Simulation summary

Crystal, Space group, Case, Functional, Remark, Result, lab value
Ti3SSe5, P3m1, -, rev-vdW-DF2, -, "near-Fermi-level density of states (DOS, window half-width ≈ 0.2 eV) 0.314 states/eV per atom", -
BaC2N2Se2, C2/c, -, PET-OMat-S (machine-learned potential), -, cell volume per atom 25 Å³/atom, -
M'-YTaO4, -, -1% biaxial strain in the (010) plane, DFT-r2SCAN, without LO-TO splitting, highest-frequency Γ mode without LO–TO splitting 825 cm^-1, "unstrained YTaO4 (M' (modified monoclinic), P2/c): highest zone-centre phonon = 818 cm⁻¹ (powder, Raman-active modes only, Raman spectroscopy)"
Lu2InGe, Amm2, -, SevenNet-0 (machine-learned potential), -, incompressibility 69 GPa, -
Tl2SeSO5, P1, -, DFT-HSE06, -, density 5.333 g/cm³; average nearest-neighbour interatomic distance 1.833 Å; a-axis length 4.810 Å; b 5.750 Å; unit cell dimension c 7.618 Å; d_avg (Tl site to first-shell neighbours) 3.075 Å, -
Ti5Ge, Cmmm, -, DFT-r2SCAN, without LO-TO splitting, highest-frequency Γ mode without LO–TO splitting 292 cm^-1, -
PbBi2S4, R-3m, -, DFT (LDA), -, cell volume per atom 25 Å³/atom, PbBi2S4 (Pnma): volume = 25.19 Å³/atom (diffraction)
GaAlB2N4, R3m, -1% biaxial strain in the (0001) plane, PET-OMAD-S (machine-learned potential), -, "energy relative to the unstrained structure 2.977 meV atom⁻¹; average in-plane normal stress (+ tensile, − compressive) -5.875 GPa", -
alpha-quartz GeO2, P3121, +3% biaxial strain in the (0001) plane, DFT (LDA), -, "energy relative to the unstrained structure 3.983 meV atom⁻¹; average in-plane normal stress (+ tensile, − compressive) 1.833 GPa", -
Nb4WCN4, P-6m2, -, rev-vdW-DF2, -, "near-Fermi-level density of states (DOS, window half-width ≈ 0.2 eV) 0.257 states/eV per atom", -
Zr6GaZn, P-6m2, -, DFT-HSE06, -, "near-Fermi-level density of states (DOS, window half-width ≈ 0.2 eV) 0.910 states/eV per atom", -
Nb2CrMn, Fm-3m, "+2% uniaxial strain along [001], other dimensions held", DFT-r2SCAN, -, lowest optical-branch frequency at the BZ center (negative for an imaginary mode) 217.9 cm^-1, -
TiCuAl, P4/nmm, on the lattice of VCuAl, WC, -, "near-Fermi-level density of states (DOS, window half-width ≈ 0.2 eV) 0.820 states/eV per atom", -
BAl2P2As, I-4m2, -, DFT-PBEsol, -, incompressibility 98 GPa, -
KMg4Sb3, R-3m, +1% biaxial strain in the (0001) plane, DFT-HSE06, -, ε⊥ (normal to the (0001) plane) -0.538 %, -
InAl3AsSb3, P3m1, on the lattice of InGa3AsSb3, vdW-DF-C09, -, calculated VBM–CBM gap 0.0 eV, -
Be2TeS, P2/m, -, DFT (LDA), doubtful: it includes the strain energy of another functional's geometry, ΔH_mix relative to BeTe (R-3m) and BeS (R-3m) 34.72 meV atom⁻¹, -
Zr2AgCd, P4/mmm, on the lattice of Zr2AgZn, DFT-PBEsol, doubtful, "near-Fermi-level density of states (DOS, window half-width ≈ 0.2 eV) 1.024 states/eV per atom", -
Ta3Mo2Rh, P4/mmm, -, DFT-PBEsol, -, incompressibility 248 GPa, -
1T-SnSe2, -, +3% biaxial strain in the (0001) plane, HSE06+D3(BJ), -, calculated Eg^dir 1.104 eV, "unstrained SnSe2 (CdI2 type, P-3m1): smallest direct gap = 1.97 eV (single crystal, 77 K, allowed direct transitions, optical absorption edge)"
BaSrScAsO6, F-43m, -, DFT-PBEsol, -, cell volume per atom 12 Å³/atom, -
BaPdAgCd, R3m, -, HISS+SOC, -, cell volume per atom 28 Å³/atom, -
LiAgS, F-43m, -, DFT-PBEsol, -, calculated VBM–CBM gap 0.4 eV, -
PdCu4Sb, F-43m, -, BEEF-vdW, -, cell volume per atom 15 Å³/atom, -
L12 Pd3Au, -, -, DFT-r2SCAN, -, a-axis length 3.962 Å; density 13.78 g/cm³; average nearest-neighbour interatomic distance 2.802 Å; d_min(Au–any atom) 2.802 Å, -
MnAlO3, R-3, -, r2SCAN+rVV10, not the ground state, cell volume per atom 9 Å³/atom, -
ZrAuRh, I4mm, -, DFT-r2SCAN, -, E_f -0.7 eV atom⁻¹, -
NaZnSH, R-3m, -, DFT-r2SCAN, -, "lowest optical-branch frequency at the BZ center (negative for an imaginary mode) 62.58 cm^-1; orientationally averaged electronic relative permittivity εr,∞ 4.116; n_avg (long-wavelength limit, mean over directions) 2.029; birefringence n∥ − n⊥ relative to the optic axis -0.181", -
Hf2MoIn, P4/mmm, at 6 GPa, DFT-r2SCAN, -, cell volume per atom 19 Å³/atom, -
MgV2Br6, C2/m, on the lattice of MgV2Cl6, PBEsol+DMFT, -, largest long-lived d-shell local moment in the paramagnetic state 2.970 μ_B; max. instantaneous d moment 3.072 μ_B, -
GeSi4C5, I-4, -, DFT-r2SCAN, -, single-crystal elastic constant C13 129.1 GPa; single-crystal elastic constant C33 400.1 GPa; single-crystal elastic constant C44 249.6 GPa; polycrystalline Poisson's ratio ν (Hill average) 0.157; Vickers hardness (empirical model) 29.46 GPa; vL (polycrystal) 11.19 km/s, -
K2RbTlI4, P2/m, -, PET-OMat-S (machine-learned potential), -, E_f -1.4 eV atom⁻¹, -